[MACE-MPA-0 (machine-learned potential)] Ni2Co4Fe3Si3 in P-3m1, under biaxial strain of +2% in the (0001) plane, other dimensions fixed: strain energy E_s = 13.36 meV per atom, mean in-plane normal stress in the tension-positive convention = 9.088 GPa
[PET-OMat-S (machine-learned potential)] Cu2NF in P-4m2, under biaxial strain of +3% in the (001) plane, other dimensions fixed: strain energy E_s = 12.30 meV per atom, mean in-plane normal stress in the tension-positive convention = 5.141 GPa
[PBE+D3(BJ)] HgCdPCl in Pmm2, under biaxial strain of -2.4% in the (010) plane (remark: doubtful): directional harmonic mean hole mass ⟨1/m_h*⟩⁻¹ = 0.462 m_0
[PBE+U] NiIrCa2O6 in P21/c: unit cell dimension a = 5.396 angstrom, b = 5.619 angstrom, cell length c = 9.408 angstrom, β (conventional cell) = 124.8 degrees
[SevenNet-0 (machine-learned potential)] Ag2MgSiS4 in I-4, under biaxial strain of +1.5% in the (001) plane: strain energy E_s = 1.403 meV per atom, mean in-plane normal stress in the tension-positive convention = 0.666 GPa
[SevenNet-l3i5 (machine-learned potential)] Zn2Al2La in P-3m1: E_f = -0.18 eV per atom
[r2SCAN] FeMn2CSn in P4/mmm, 8 GPa (remark: doubtful): atomic volume = 12.2 A^3/atom
[HSE06] FeV4S8 in F-43m: maximum local spin moment = 3.791 μ_B
[LDA (VWN)] L10 FeNi in P4/mmm, +2% biaxial strain in the (001) plane: magnetic moment = 1.59 μ_B/atom; vs experimental value: unstrained Fe0.5Ni0.5 (alloy, Fm-3m): saturation moment per atom = 1.65 μB (magnetisation)
[PBE] yttrium niobate in P21/c, uniaxial [001] strain of +2.4%: strain energy E_s = 3.464 meV per atom, axial stress under uniaxial loading (tensile positive) = 3.602 GPa
[vdW-DF-cx] Cu2Rh in P-3m1: DOS near E_F (about ±0.2 eV) = 0.819 states/eV per atom
[MACE-MPA-0 (machine-learned potential)] ZrSi5N8 in R-3m: lowest optical-branch frequency at the BZ center (negative for an imaginary mode) = 114.5 1/cm
[optB88-vdW] Sn2SSe3 in P3m1: E_f = -0.12 eV per atom
[GFN1-xTB (tight binding)] Ga2AlPAs2 in Imm2: θ_D^el = 322.5 K
[PBE] β-strontium disilicide in I41/amd, under biaxial strain of +1.5% in the (001) plane: DOS near E_F (about ±0.2 eV) = 0.310 states/eV per atom, strain energy E_s = 3.117 meV per atom, mean in-plane normal stress in the tension-positive convention = 1.455 GPa
[mBJ] GaAl3N4 in Cm: computed min. direct gap = 4.492 eV; vs experimental value: Al0.75Ga0.25N (alloy, wurtzite, P63mc): band gap = 5.25 eV (film, 300 K, deep-UV photoluminescence)
[MACE-MPA-0+D3(BJ) (machine-learned potential)] Ca2ZrTiO6 in Pmm2: atomic volume = 13.6 A^3/atom
[BLYP] hcp copper: DOS near E_F (about ±0.2 eV) = 0.322 states/eV per atom, average Fermi velocity = 10.10 10⁵ m/s, Hill-averaged shear modulus G_H = 38.70 GPa, polycrystalline Young's modulus (Hill) = 105.1 GPa, C11 = 176.8 GPa, C12 = 112.7 GPa; vs experimental value: Cu (Fm-3m): shear modulus = 45 GPa (approximate), Young's modulus = 123 GPa (approximate)
[PET-OMat-S (machine-learned potential)] anatase-type SnO2 in I41/amd, -1.2% biaxial strain in the (001) plane: atomic volume = 14.1 A^3/atom; vs experimental value: unstrained SnO2 (P42/mnm): volume = 11.91 Å³/atom (diffraction)
[rev-vdW-DF2] AlB4N5 in Cm, at 8 GPa: atomic volume = 8.2 A^3/atom
[SevenNet-0 (machine-learned potential)] FeNdLaO4 in I4mm (remark: without LO-TO splitting): ω_max(Γ) = 465 1/cm
[PBEsol] Zr3TiO8 in P-4m2, at 4 GPa: unit cell dimension a = 3.519 angstrom, cell length c = 10.21 angstrom, density = 5.902 g/cc, mean nearest-neighbour distance = 2.028 angstrom, shortest O–neighbor distance in the first coordination shell = 1.984 angstrom, d_max from O to its first coordination shell = 2.048 angstrom
[revTPSS] SnK4P2 in R-3m: atomic volume = 37.3 A^3/atom
[PBEsol] Cu2FeWSb2 in P4mm, uniaxial [110] strain of +3%: average transverse strain = -0.691 %
[PET-OMAD-S (machine-learned potential)] GeSi2N4 in Cc, -1% biaxial strain in the (010) plane: strain energy E_s = 3.222 meV per atom, mean in-plane normal stress in the tension-positive convention = -5.054 GPa
[PBE] hafnium silicate in Ima2: atomic volume = 25.4 A^3/atom; vs experimental value: HfSiO4 (I41/amd): volume = 10.73 Å³/atom (diffraction)
[r2SCAN] Ge5SiN8 in I-4, shear strain of +4.5% between the [100] and [001] directions: static relative permittivity = 10.7
[PBE] CdZnO2 in Cm, -1.5% biaxial strain in the (001) plane (remark: doubtful: the gap is so narrow that the bands may be crossed or inverted): computed min. direct gap = 0.039 eV
[PBE] quartz (silica) in P3221, 16 GPa: electron band mass = 0.46 m_0; vs experimental value: SiO2 (amorphous): electron mass = 0.5 m_e (film, tunnelling effective mass, thermally grown thin oxide, Fowler-Nordheim tunnelling)
[MACE-MPA-0 (machine-learned potential)] Ca2MgH4Bi2O10 in P-1: atomic volume = 13.1 A^3/atom
[r2SCAN] indium oxide in C2/m, under biaxial strain of -1% in the (100) plane: electron band mass = 0.19 m_0; vs experimental value: unstrained In2O3 (cubic, Ia-3): electron mass = 0.3 m_e
[r2SCAN] cubic CsSnBr3 in Pm-3m, +0.5% biaxial strain in the (110) plane: density = 4.070 g/cc, mean nearest-neighbour distance = 3.163 angstrom, shortest Cs–neighbor distance in the first coordination shell = 4.112 angstrom, d_max from Cs to its first coordination shell = 4.151 angstrom, perpendicular strain ε_⊥ along the (110) normal = -0.448 %